{"compound": "chalcopyrite ZnGeSb2", "method": "PET-OMAD-S+D3(BJ) (machine-learned potential)", "shear modulus (Hill average) [GPa]": 24.84, "Young's modulus (Hill average) [GPa]": 64.77, "elastic constant C11 [GPa]": 75.83, "elastic constant C12 [GPa]": 44.86, "elastic constant C13 [GPa]": 44.52, "elastic constant C33 [GPa]": 76.03}
{"compound": "hexagonal LiBaP", "space_group": "P-6m2", "method": "r2SCAN meta-GGA", "volume [Å³/atom]": 25.4}
{"compound": "monoclinic Zr6In3C2As", "space_group": "Cm", "method": "r2SCAN meta-GGA", "density [g/cm³]": 6.909, "mean distance to the nearest neighbour [Å]": 2.538, "lattice constant a [Å]": 6.028, "lattice constant b [Å]": 10.45, "lattice constant c [Å]": 7.826, "β of the conventional cell [°]": 104.9}
{"compound": "trigonal InSi2HS", "space_group": "P3m1", "method": "PBE0", "calculated band gap [eV]": 3.24}
{"compound": "tetragonal CaTiPt2Al", "space_group": "I-4m2", "method": "SCAN", "density of states within about 0.2 eV of the Fermi level [states/eV per atom]": 0.790}
{"compound": "monoclinic CsNa2TlCl4", "space_group": "P2/m", "method": "r2SCAN meta-GGA", "volume [Å³/atom]": 29.1}
{"compound": "Ti2MoS4Se2", "space_group": "P-6m2", "system": "on the lattice of W2MoS4Se2", "method": "rVV10", "remark": "without LO-TO splitting", "top optical phonon [cm-1]": 405}
{"compound": "monoclinic HfPbGe2O8", "space_group": "P2/m", "method": "mBJ", "calculated band gap [eV]": 1.86}
{"compound": "orthorhombic Li3BiSe4", "space_group": "Cmmm", "method": "HSEsol", "volume [Å³/atom]": 20.2}
{"compound": "monoclinic Cd4MgZnSe5Te", "space_group": "Cm", "system": "(001) plane strained biaxially by -3%", "method": "DFT (PBEsol)", "energy relative to the unstrained cell [meV/atom]": 10.38, "mean in-plane stress, positive in tension [GPa]": -2.030}
{"compound": "cubic NaMoIn2F6", "space_group": "Fm-3m", "method": "r2SCAN meta-GGA", "calculated band gap [eV]": 1.58}
{"compound": "rutile tin dioxide", "space_group": "P4_2/mnm", "system": "+1.6% uniaxial deformation along [110], cell otherwise fixed", "method": "DFT (PBEsol)", "remark": "without LO-TO splitting", "top optical phonon [cm-1]": 716, "measured": "unstrained SnO2 (rutile, P42/mnm): highest zone-centre phonon = 776 cm⁻¹ (B2g Raman)"}
{"compound": "cubic CaMgSi (calcium magnesium silicide)", "space_group": "F-43m", "method": "PBEsol+D3", "volume [Å³/atom]": 24.3, "measured": "CaMgSi (Pnma): volume = 22.93 Å³/atom (296 K, diffraction)"}
{"compound": "orthorhombic B3AlN3As", "space_group": "Amm2", "system": "at 1.5 GPa", "method": "HSE06 hybrid DFT", "density of states within about 0.2 eV of the Fermi level [states/eV per atom]": 0.072}
{"compound": "cubic SnCuGe", "space_group": "F-43m", "method": "HSE06 hybrid DFT", "volume [Å³/atom]": 19.9}
{"compound": "orthorhombic CdP2 (cadmium diphosphide)", "space_group": "Pna2_1", "system": "(001) plane strained biaxially by +2.4%", "method": "DFT (PBEsol)", "volume [Å³/atom]": 23.3, "measured": "unstrained CdP2 (Pna21): volume = 23.07 Å³/atom (diffraction)"}
{"compound": "trigonal Zr3AlCN", "space_group": "P-3m1", "method": "PET-OMAD-S (machine-learned potential)", "remark": "without LO-TO splitting", "top optical phonon [cm-1]": 604}
{"compound": "chalcopyrite LiInTe2", "space_group": "I-42d", "system": "+0.8% biaxial strain in the (110) plane", "method": "r²SCAN+D3(BJ)", "remark": "without LO-TO splitting", "top optical phonon [cm-1]": 329}
{"compound": "tetragonal NaAlSnSe4", "space_group": "I-4", "method": "PET-OMat-S (machine-learned potential)", "bulk modulus [GPa]": 18}
{"compound": "tetragonal ordered Ta0.5Nb2.5Si", "space_group": "P-4m2", "method": "DFT (PBEsol)", "volume [Å³/atom]": 16.2}
{"compound": "tetragonal V2ZnPd5", "space_group": "I4/mmm", "method": "DFT (PBEsol)", "lowest optical phonon at the zone centre (negative if imaginary) [cm⁻¹]": 81.80}
{"compound": "tetragonal ordered AlP0.25As0.5Sb0.25", "space_group": "I-42m", "method": "DFT (PBEsol)", "remark": "doubtful", "mean electronic relative permittivity": 10.04, "mean lattice thermal conductivity at 300 K [W/(m K)]": 30.62, "lattice thermal conductivity across the c axis at 300 K [W/(m K)]": 31.57, "lattice thermal conductivity along the c axis at 300 K [W/(m K)]": 28.72, "mean lattice thermal conductivity at 300 K with a single isotope of each element [W/(m K)]": 31.05, "long-wavelength refractive index (mean over directions)": 3.169}
{"compound": "orthorhombic Sc3SbSe2", "space_group": "Immm", "system": "at 0.5 GPa", "method": "DFT (PBEsol)", "density of states within about 0.2 eV of the Fermi level [states/eV per atom]": 0.508}
{"compound": "rhombohedral ordered In0.6Ga0.4P0.6Sb0.4", "space_group": "R3m", "system": "under uniaxial strain of +2% in the [1-100] direction", "method": "r2SCAN meta-GGA", "volume [Å³/atom]": 27.3}